| Formula | Space group | System | Method | Remark | Result | experiment |
|---|---|---|---|---|---|---|
| NbTaInC | P-3m1 | on the lattice of NbVInC | SevenNet-l3i5 (machine-learned potential) | - | elastic constant C44 87.09 GPa; Poisson's ratio (Hill average) 0.348; longitudinal speed of sound in a polycrystal 5.325 km/s; transverse speed of sound in a polycrystal 2.574 km/s; elastic Debye temperature 350.1 K | - |
| IrMn₇ | Fm3̄m | under uniaxial strain of -1% in the [001] direction | r2SCAN meta-GGA | doubtful | energy relative to the unstrained cell 0.036 meV/atom; uniaxial stress, positive in tension -0.004 GPa | - |
| scheelite-type NaO₄I | - | +0.5% (001) biaxial strain | DFT (PBEsol) | - | lowest optical phonon at the zone centre (negative if imaginary) 88.14 cm⁻¹; mean electronic relative permittivity 3.336; long-wavelength refractive index (mean over directions) 1.827 | unstrained NaO4I (I41/a): refractive index 1.705 (powder, at 589 nm, in the basal plane, grain immersion in white light) |
| Ga₄Se₃S | Cm | Cm chemical order, 50% hetero-pairs | rVV10 | - | volume 24.8 Å³ per atom | - |
| CdPb₄Te₂Se₃ | Cm | - | PET-OMat-S (machine-learned potential) | - | volume 31.6 Å³ per atom | - |
| Sc₂O₂Se | P3̄m1 | - | SevenNet-l3i5 (machine-learned potential) | without LO-TO splitting | highest zone-center phonon frequency 488 cm⁻¹ | - |
| YOBr | R3̄m | constrained to the YOCl lattice | HSE06+D3 | - | bulk modulus 69 GPa | - |
| TeSbCl | P3m1 | - | r2SCAN+D3(BJ) | - | volume 31.1 Å³ per atom | - |
| LiTiSn₂O₆ | I4/m | - | MS2 | doubtful: it includes the strain energy of another functional's geometry | formation energy -1.87 eV per atom | - |
| Sc2SiSe | R-3m | - | TM | - | volume 20.2 Å³ per atom | - |
| Ba₂NbMoO₆ | Fm3̄m | at 10 gigapascals | DFT (PBEsol) | not the ground state | volume 12.6 Å³ per atom | - |
| LiCu₄In | F4̄3m | - | vdW-DF-cx | - | density of states within about 0.2 eV of the Fermi level 0.434 states/eV per atom | - |